{"compound": "RbBa2Zr2N4F", "space_group": "I4/mmm", "method": "r2SCAN with the gap of HSE06, with independent particles", "optical constant k of the film at 193 nm": 1.01, "real part of the film's complex refractive index at 193 nm": 2.22}
{"compound": "LaGaGeO5", "space_group": "Pbam", "system": "(211) surface", "method": "r2SCAN", "E_surf [J m-2]": 1.1}
{"compound": "Cu₂O₆PbW", "space_group": "Cmcm", "method": "r2SCAN+U", "calculated direct band gap [eV]": 1.85}
{"compound": "MoSeTe", "space_group": "R3m", "method": "vdW-DF-cx", "formation enthalpy [eV per atom]": -0.5}
{"compound": "Sb₂SeSr₄", "space_group": "I4̄2d", "method": "r2SCAN+rVV10, without spin-orbit coupling, averaged at 300 K", "avg. m_h* [m_0]": 0.57}
{"compound": "ordered CdSiAs₁.₅P₀.₅", "space_group": "C2", "method": "r2SCAN", "remark": "without LO-TO splitting", "maximum zone-center phonon frequency (no LO-TO splitting) [1/cm]": 452}
{"compound": "BiLiSe₂", "space_group": "Fd3̄m", "method": "r2SCAN+rVV10", "shear elastic modulus [GPa]": 26, "Young's modulus [GPa]": 64}
{"compound": "AgBe3AlO5", "space_group": "R3m", "method": "r2SCAN", "magnetization M [μ_B/atom]": 0.0}
{"compound": "O₄SiZn₂-II", "system": "temperature: 300", "method": "r2SCAN", "maximum directional lattice thermal conductivity at room temperature from the Boltzmann transport equation with r2SCAN [W/mK]": 11.08, "average lattice thermal conductivity κ_L at room temperature without isotope scattering (Boltzmann transport equation, r2SCAN) [W/mK]": 10.79, "relative weight of four-phonon processes in the scattering of heat-conducting phonons at room temperature (r2SCAN Boltzmann transport) [%]": 6.1, "phonon mean free path at 50% cumulative lattice thermal conductivity at room temperature (BTE, r2SCAN) [nm]": 81.3, "lattice thermal conductivity along the a axis at room temperature from the Boltzmann transport equation with r2SCAN [W/mK]": 10.25, "κ_lat,b (300 K, BTE, r2SCAN) [W/mK]": 10.25}
{"compound": "Ga₂P₄SnZn", "space_group": "Pmn2₁", "method": "r2SCAN", "bulk modulus B [GPa]": 80}
{"compound": "CuNaO₂", "space_group": "C2/m", "system": "temperature: 300", "method": "HSE06", "highest principal lattice thermal conductivity at room temperature from the Peierls–Boltzmann equation with the HSE06 hybrid functional [W/mK]": 39.21, "average lattice thermal conductivity without isotope scattering at room temperature from the Boltzmann transport equation using HSE06 [W/mK]": 17.22, "HSE06-BTE ratio of four-phonon to total scattering for heat-conducting modes at room temperature [%]": 17.5, "phonon mean free path at 50% cumulative lattice thermal conductivity at room temperature (BTE, HSE06) [nm]": 20.8, "aa component of the lattice thermal conductivity tensor at room temperature (phonon Boltzmann equation, DFT-HSE06) [W/mK]": 4.81, "lattice contribution to the thermal conductivity along b at room temperature (Boltzmann transport, HSE06 hybrid functional) [W/mK]": 39.21}
{"compound": "GaO₄V₂", "space_group": "I4₁/amd", "method": "r2SCAN", "mean absorption cross section per unit volume of a small sphere in water at wavelengths from 700 to 1350 nm [μm² per μm³]": 2.5, "mean absorption cross section per unit volume of a small sphere in water at wavelengths from 400 to 700 nm [μm² per μm³]": 4.4}
{"compound": "Br₂Sn₂Te", "space_group": "R3̄m", "method": "r2SCAN+rVV10", "formation enthalpy [eV per atom]": -0.6}
{"compound": "Ba₄InO₁₂Pb₂Tl", "space_group": "R3̄", "method": "r2SCAN+rVV10", "calculated density [g cm⁻³]": 7.98, "cohesive energy [eV per atom]": 4.62, "electronic DOS g(E_F) [per eV per atom]": 0.364}
{"compound": "O₁₃Pt₄Y₄", "space_group": "Imm2", "system": "temperature: 300, grain: 50", "method": "Boltzmann equation in PET-MAD, on a structure that the potential relaxed and DFT didn't", "Tr(κ_L)/3 at room temperature (BTE, ML interatomic potential) [W/mK]": 9.80, "lattice thermal conductivity (LTC) along the highest-LTC direction, MLFF-based BTE, 300 K [W/mK]": 11.53, "min. principal κ_L (300 K, BTE, MLIP) [W/mK]": 8.86, "κ_L anisotropy (max/min) at room temperature from the phonon BTE with an ML potential": 1.30, "orientation-averaged phonon thermal conductivity at room temperature excluding phonon-isotope scattering (BTE with MLIP force constants) [W/mK]": 9.81, "mean relative phonon linewidth at room temperature (BTE, machine-learning potential) [%]": 1.57}
{"compound": "delafossite CuScO2", "space_group": "R-3m", "system": "temperature: 300", "method": "r2SCAN", "relative weight of four-phonon processes in the scattering of heat-conducting phonons at room temperature (r2SCAN Boltzmann transport) [%]": 17.4, "phonon mean free path at 50% cumulative lattice thermal conductivity at room temperature (BTE, r2SCAN) [nm]": 76.2, "r2SCAN-calculated κ_ph/CLTE at room temperature [MW/m]": 6.26}
{"compound": "As₂InRbZn", "space_group": "Pnma", "system": "wavelength: 940, thickness: 600, diameter: 5, bias: 1.2, gap: HSE06, bands: hse06", "method": "AMSET (on HSE06's bands)", "electron drift mobility in the photodiode [cm²/Vs]": 1454.5, "photodiode hole mobility μ_h [cm²/Vs]": 127.9}
{"compound": "BaPbHf2(BO3)4", "space_group": "P-1", "method": "r2SCAN", "calculated E_gap [eV]": 4.9}
{"compound": "Ga₃SSe₂", "space_group": "C2/m", "method": "HSE06+D3", "calculated E_gap [eV]": 2.5}
{"compound": "Ni2Al3Si", "space_group": "P-4m2", "method": "r2SCAN", "median-to-maximum ratio of the plasma frequencies along the three principal axes": 1, "solar absorptance α_s (flat surface) [%]": 30, "visible light transmission (VLT) at 10 nm film thickness [%]": 57, "localised surface plasmon Q factor (−ε_1/ε_2) for 800 nm light": 3.63, "reflectance R at λ = 800 nm [%]": 89, "polarization contrast in reflectance at 800 nm [points]": 2}
{"compound": "BC₃Sc₃", "space_group": "Cmcm", "system": "spin-orbit: if heavy", "method": "r2SCAN with the coupling to phonons", "Sommerfeld coefficient γ (r2SCAN, SOC-corrected where applicable) [mJ/(mol K²)]": 3.46}
{"compound": "CdGeS", "space_group": "Pmn21", "system": "start: r²SCAN, carriers: electrons", "method": "G₀W₀@r2SCAN", "G0W0 electron effective mass along the lightest direction [m_0]": 0.11, "m_e* (G0W0, heaviest direction) [m_0]": 0.12, "assured conduction-band density of states effective mass in the G0W0 approximation [m_0]": 0.11, "N_v*K* (electrons, G_0W_0)": 0.9, "assured n-type complexity factor calculated with G0W0": 0.9}
{"compound": "HMo₃V₂", "space_group": "I4̄m2", "method": "PBEsol", "magnetization M [μ_B/atom]": 0.0}
{"compound": "ordered Sr₀.₇₅Ca₀.₂₅CoN", "space_group": "Pmmm", "system": "temperature: 300", "method": "Boltzmann equation in r2SCAN", "remark": "without scattering by spins", "mean κ_lat at room temperature obtained by solving the phonon Boltzmann equation with r2SCAN force constants [W/mK]": 27.19, "κ_lat along the lowest-conductivity axis (T = 300 K, r²SCAN) [W/mK]": 7.69, "r2SCAN anisotropy ratio (max/min) of the lattice thermal conductivity κ_L at room temperature": 8.5}
{"compound": "VF2", "space_group": "Pmn21", "method": "r2SCAN+U", "volume [Å^3/atom]": 13, "experiment": "VF2 (P42/mnm): volume = 12.44 Å³/atom (diffraction)"}
{"compound": "La₂PbTe₄", "space_group": "I4̄2d", "method": "r2SCAN", "calculated density [g cm⁻³]": 7.07, "E_hull (compound itself excluded from the hull) [meV atom⁻¹]": 41, "cohesive energy [eV per atom]": 4.27}
{"compound": "CdCu₂O₄", "space_group": "P2/c", "method": "r2SCAN+U", "shear elastic modulus [GPa]": 28, "Young's modulus [GPa]": 74}
{"compound": "Cs12Cu5V6O24", "space_group": "C2/m", "method": "r2SCAN+U", "bulk modulus B [GPa]": 17}
{"compound": "HgS₄SiSr", "space_group": "Pnn2", "method": "r2SCAN, of the electrons alone, at long wavelengths", "linear birefringence": 0.269, "refractive index (RI)": 2.298}
{"compound": "chalcopyrite As₂GeZn", "method": "HSE06", "calculated E_gap [eV]": 1.0, "experiment": "band gap = 1.15 eV (chalcopyrite, at Γ)"}
{"compound": "CO₇Sc₈", "space_group": "Fm3̄m", "method": "r2SCAN", "calculated E_gap [eV]": 0.0}
{"compound": "CuO₈Sb₂Zn₂", "space_group": "C2/m", "method": "HSE06", "calculated E_gap [eV]": 2.6}